DFT results

cubic ordered CdTe0.25S0.75 (space group P-43m, No. 215), uniaxial [111] strain of +2.4% by PET-MAD-S 1.6+D3(BJ) (machine-learned potential) -> V/N 27 Å³ per atom
rhombohedral double perovskite TaBiBa2O6 by SevenNet-l3i5 (machine-learned potential) -> V/N 16 Å³ per atom
rhombohedral InCo5Sr (space group R-3m, No. 166) by PBE -> V/N 16 Å³ per atom
Ba3In2O6 (space group I4/mmm) by PBEsol -> V/N 17 Å³ per atom; vs measured: volume 17.29 Å³/atom (diffraction)